| compound | symmetry | system | method | remark | result | measured |
|---|---|---|---|---|---|---|
| monoclinic InB<sub>5</sub>AsSb<sub>5</sub> | #8 | - | PET-OMAD-S (machine-learned potential) | - | bulk modulus 88 GPa | - |
| tetragonal CuZrWO<sub>6</sub> | #102 | biaxially strained by +2% in the (110) plane | PET-OMat-S (machine-learned potential) | - | volume 12 Å³/atom | - |
| tetragonal ZrMoO<sub>5</sub> | #107 | - | rev-vdW-DF2 | doubtful | hole mass (harmonic mean over directions) 1.549 m_e | - |
| hexagonal Mg<sub>3</sub>SeTe<sub>2</sub> | #186 | - | PBE | - | hole mass (harmonic mean over directions) 0.623 m_e; shear modulus (Hill average) 13.04 GPa; Young's modulus (Hill average) 34.99 GPa; elastic constant C11 55.54 GPa; elastic constant C12 29.60 GPa | - |
| rhombohedral HfCrC<sub>2</sub> | #166 | - | PBE | - | density of states within about 0.2 eV of the Fermi level 0.631 states/eV per atom; mean Fermi velocity 2.905 10⁵ m/s; spin polarisation near the Fermi level 58.33 %; largest spin moment on one atom 1.703 μB; Drude plasma energy (mean over directions) 4.464 eV; Drude plasma energy (in the basal plane) 4.367 eV | - |
| TaW2B6 | P6/mmm | - | revTPSS | - | density of states within about 0.2 eV of the Fermi level 0.438 states/eV per atom | - |
| cubic perovskite potassium nickel trifluoride | #221 | uniaxial strain ∥ [110]: +1.2% | mBJ | doubtful | mean electron effective mass 2.98 m_e | - |
| tetragonal Mg<sub>2</sub>MnPt<sub>5</sub>B<sub>2</sub> | #127 | - | PBE | - | largest spin moment on one atom 3.730 μB | - |
| rock-salt titanium carbide | #225 | - | PET-MAD-S 1.6 (machine-learned potential) | - | volume 10 Å³/atom | volume = 10.13 Å³/atom (diffraction) |
| tetragonal HfZr<sub>3</sub>Se<sub>8</sub> | #121 | - | PBE | - | volume 24 Å³/atom | - |
| rhombohedral Ge<sub>3</sub>Si<sub>3</sub>N<sub>8</sub> | #146 | biaxially strained by -2.4% in the (0001) plane | MACE-MPA-0+D3(BJ) (machine-learned potential) | - | volume 10 Å³/atom | - |
| hexagonal zirconium nitride | #194 | biaxially strained by -1.5% in the (0001) plane | PBEsol | without LO-TO splitting | highest zone-center phonon frequency 645 cm-1 | - |
| C15 HfZn<sub>2</sub> | #227 | - | r2SCAN | - | density of states within about 0.2 eV of the Fermi level 1.036 states/eV per atom; shear modulus (Hill average) 68.16 GPa; Young's modulus (Hill average) 172.5 GPa; elastic constant C11 212.7 GPa; elastic constant C12 77.31 GPa; elastic constant C44 68.47 GPa | - |
| orthorhombic MnPbO<sub>4</sub> | #65 | - | mBJ | - | calculated band gap 0.4 eV | - |
| orthorhombic KScTi<sub>2</sub>O<sub>6</sub> | #25 | at a pressure of 15 GPa | PBEsol | - | lattice constant a 3.255 Å; lattice constant b 7.346 Å; lattice constant c 4.631 Å; density 4.135 g/cm³; mean distance to the nearest neighbour 1.913 Å; shortest distance from K to its first shell of neighbours 2.424 Å | - |
| monoclinic MoVSn<sub>2</sub>Se<sub>8</sub> | #10 | - | rev-vdW-DF2 | - | density of states within about 0.4 eV of the Fermi level 0.583 states/eV per atom | - |